Formula	Symmetry	Case	observed	Theory	Theoretical smallest direct gap [eV]
GaS	R3̄m, no. 166	under uniaxial strain of -0.5% in the [0001] direction	GaS (3-layer polytype, R-3m): band gap 2.55 eV (film, room-temperature photoluminescence)	GW (G0W0@HSE06)	3.156
LuTaN₂O	Ima2, no. 46	cell parameters taken from LaTaN₂O	-	DFT-HSE06	2.757